[DFT (r2SCAN)] TiHf2GeO8 (space group P2), +0.75% uniaxial strain along [001]: calculated minimum direct band gap = 3.522 eV
[PET-MAD-S 1.6 (machine-learned potential)] Al2CuIr (space group P4/mmm): B0 = 154 GPa
[rigid-ion Morse (force field)] SrZrO3 (strontium zirconium oxide) (space group Imma), -2.4% biaxial strain in the (001) plane: average volume per atom = 14 Å³/atom [expt.: unstrained SrZrO3 (Pnma): volume 13.79 Å³/atom (diffraction)]
[DFT (LDA)] Ta2HfNbV2C4 (space group Pm): density of states within about 0.2 eV of the Fermi energy = 0.281 states/eV per atom
[SevenNet-0 (machine-learned potential)] TiSiO4 (titanium orthosilicate) (space group Cmmm): Hill shear modulus = 136.3 GPa, Young's modulus E in the Hill approximation = 343.7 GPa, VRH Poisson's ratio = 0.261, longitudinal sound speed in the polycrystalline material = 10.07 km s⁻¹, shear sound speed (polycrystalline) = 5.728 km s⁻¹, Debye temperature derived from elastic moduli = 900.7 K
[SCAN] SnCa3Se4 (space group Pmmm): hole conductivity effective mass (directional harmonic mean) = 0.250 mₑ
[DFT (r2SCAN)] IrLaSi3 (space group I4mm), -2.25% biaxial strain in the (110) plane: frequency of the lowest Γ-point optical mode (negative values denote imaginary frequencies) = 112.3 cm^-1
[DFT (r2SCAN)] SnAuZnLi (space group F-43m), at 1.5 GPa: lattice parameter a = 6.495 Å, ρ = 9.405 g/cm³, mean NN distance = 2.812 Å, shortest Sn–neighbor distance in the first coordination shell = 2.812 Å, d_max from Sn to its first coordination shell = 2.812 Å, ΔV/V0 = -1.832 %
[DFT-PBEsol] TaNbN2 (space group P-6): ΔHf = -1.4 eV/atom
[HSEsol] Zn2Cd2S3Se (space group P3m1): calculated Eg = 1.5 eV
[PW91] dhcp aluminum, +2% biaxial strain in the (0001) plane: calculated Eg = 0.0 eV [expt.: unstrained Al (phase not stated): band gap 0 eV (a metal, no gap)]
[DFT-PBEsol] NaCl-type cesium iodide, +3% biaxial strain in the (111) plane: lattice parameter a = 7.681 Å, ρ = 3.822 g/cm³, mean NN distance = 3.840 Å, shortest Cs–neighbor distance in the first coordination shell = 3.840 Å, d_max from Cs to its first coordination shell = 3.840 Å, lattice strain perpendicular to the (111) planes = -4.259 % [expt.: unstrained CsI (CsCl type, Pm-3m): density 4.51 g/cm³; unstrained CsI (β, rock-salt, Fm-3m): a = 7.66 Å]
[PET-MAD-S 1.6 (machine-learned potential)] Cs2PbSnCl6 (space group P4/mmm): B0 = 24 GPa
[MACE-MPA-0 (machine-learned potential)] PbGe (space group R-3m) (remark: doubtful: it includes the strain energy of another functional's geometry): ΔHf = 0.2 eV/atom
[SevenNet-0 (machine-learned potential)] Al2CuIrSc4 (space group R-3m), +1% biaxial strain in the (0001) plane: average volume per atom = 19 Å³/atom
[DFT-PBE] ZrP2S6 (space group Fdd2): hole conductivity effective mass (directional harmonic mean) = 1.503 mₑ
[DFT (r2SCAN)] CrSi2 (chromium disilicide) (space group P6422), +1.2% uniaxial strain along [0001]: frequency of the lowest Γ-point optical mode (negative values denote imaginary frequencies) = 208.9 cm^-1
[DFT-PBEsol] ZrS2 (zirconium(IV) sulfide) (space group P21/c), -0.75% uniaxial strain along [001]: hole conductivity effective mass (directional harmonic mean) = 0.438 mₑ, E_strain = 0.256 meV per atom, stress along the uniaxial loading direction (positive for tension) = -0.461 GPa
[DFT (r2SCAN)] TiSi2O6 (space group C2): average volume per atom = 14 Å³/atom
[HSEsol] Zr2MoSe6 (space group C2/m) (remark: not the ground state): net magnetic moment μ = 0.2 μ_B/atom
[MACE-MPA-0 (machine-learned potential)] Al4In4As7Sb (space group Pm), +1% biaxial strain in the (001) plane: average volume per atom = 27 Å³/atom
[MACE-MPA-0 (machine-learned potential)] Sn2FeBaO6 (space group P4/mmm): average volume per atom = 14 Å³/atom
[DFT-PBEsol] Ga2PAs (space group Pmn21): frequency of the lowest Γ-point optical mode (negative values denote imaginary frequencies) = 72.79 cm^-1
[DFT-PBEsol] LiInCo4Se8 (space group F-43m) (remark: doubtful: the gap is so narrow that the bands may be crossed or inverted): calculated Eg = 0.1 eV